First-principles data

PET-OMat-S (machine-learned potential) gives the (11-20) surface of CoPdNi2 [R3m] (7.7 Å film) a γ_surf of 2.0 J/m^2. GW (G0W0 from HSE06) predicts that MgZnGeO4 [No. 74] has a theoretical VBM–CBM gap of 5.0 eV. DFT (r2SCAN) gives ordered SrMg0.5Zn0.5Bi2 [No. 119] an E_form of -0.6 eV per atom. DFT (r2SCAN) gives a (100) film of Zr2ZnAl (about 11 Å thick ({110} on the underlying tetragonal axes), with In for the outermost Al) an electronic DOS in a window of about ±0.2 eV centered on the Fermi energy of 0.822 states/eV per atom. DFT (LDA) gives a (010) surface slab of Pb3Sn2Se5 (film thickness ~9 Å, {100}-oriented with respect to the parent cubic axes, Zn in place of the outermost Sn) a theoretical smallest direct gap of 0.292 eV. DFT (r2SCAN) gives the neutral Cr_Fe defect in CrFe4Rh [No. 216] (periodic cell with 24 atoms) (remark: doubtful) an electronic DOS in a window of about ±0.4 eV centered on the Fermi energy of 0.846 states/eV per atom, a spin polarization near the Fermi level of 19.49 %, a net spin magnetization integrated over the cell of 56.19 μ_B and a largest atomic spin magnetic moment of 3.345 μ_B. PET-OMat-S (machine-learned potential) predicts that the Mo_Cr defect in CrCo2Ga [No. 225] (on 1 of 8 sublattice sites) has an energy of substitution of 0.0 eV. SevenNet-l3i5 (machine-learned potential) gives Ag substituting for Pd (site 4 of 4) in Fe2Pd9Bi [P4/mmm] (1 in 18) an energy of substitution of 0.3 eV. DFT (LDA) gives Sn substituting for In in InGaPSb [P3m1] (25% Sn) an electronic DOS in a window of about ±0.4 eV centered on the Fermi energy of 0.256 states/eV per atom. WC predicts that the (110) facet of LaPtAuGa2 [No. 129] (6.6 Å thick layer) has an E_vac − E_F of 3.6 eV. MACE-MPA-0 (machine-learned potential) predicts that the (10-11) facet of Sn3As2S6 [No. 147] (4.4 Å thick layer) has a γ_surf of 0.1 J/m^2. hybrid DFT (HSE06) gives the (110) facet of Si2CGe [No. 42] (8.1 Å thick layer) (remark: doubtful: it includes the strain energy of another functional's geometry) a γ_surf of 1.3 J/m^2. PBEsol+SOC gives the As_O defect in RbLiO [No. 62] (on 1 of 8 sublattice sites) a net spin magnetization integrated over the cell of 0.960 μ_B, a largest atomic spin magnetic moment of 0.284 μ_B and a largest orbital moment magnitude on any atom of 0.073 μ_B. hybrid DFT (HSE06) predicts that the (100) facet of RuRh2Pt [No. 119] (7.6 Å thick layer) has a theoretical VBM–CBM gap of 0.0 eV. MACE-MPA-0 (machine-learned potential) predicts that Mg4Pt5Cu [No. 123] has a C44 of 83.78 GPa, a Poisson's ratio (Voigt–Reuss–Hill average) of 0.318, a v_L (polycrystal) of 4.032 km s⁻¹, an isotropic aggregate V_S of 2.081 km s⁻¹ and a Θ_D (elastic) of 278.9 K. In experiments on Fe (Im-3m), the volume is 11.77 Å³/atom (300 K, diffraction). MEAM (force field) predicts that elemental iron [No. 191] has a volume per atom of 12 Å³ per atom. r2SCAN+rVV10 gives the As_P defect (site 2 of 2) in P2WO8 [No. 12] (on 1 of 8 sublattice sites) (remark: doubtful) an energy of substitution of 4.2 eV. GAM gives Pt substituting for Si (10-fold site) in Ta5Si3 [Fmmm] (1 in 12) (remark: doubtful: it includes the strain energy of another functional's geometry) an energy of substitution of 1.7 eV. hybrid DFT (HSE06) predicts that the neutral V_Hf defect in Mg3Hf2TaN6 [No. 12] (36-atom host supercell, chemical potentials taken from the elemental phases) (remark: doubtful: it includes the strain energy of another functional's geometry) has a defect formation energy of 5.8 eV. DFT-PBEsol gives Rb2NiBr4Cl2 [I4/mmm] a frequency of the lowest Γ-point optical mode (negative values denote imaginary frequencies) of 27.87 cm^-1. PBEsol+DMFT predicts that the Ni_Fe defect in FeIr3 [No. 221] (on 1 of 8 sublattice sites) has a largest long-lived d-shell local moment in the paramagnetic state of 1.114 μ_B and a max. d-shell μ_inst of 2.160 μ_B. HSE06+D3 predicts that TiSn3S8 [P2/m] has an average interlayer spacing of 6.028 Å. DFT-PBEsol predicts that the (110) facet of ordered TaW0.5Mo1.5N2 [No. 99] (8.5 Å thick layer) has an E_vac − E_F of 3.8 eV. DFT (r2SCAN) predicts that vanadium on the Ti site in tetragonal perovskite lead(II) titanate (x_V = 12.5%) has a net spin magnetization integrated over the cell of 1 μ_B.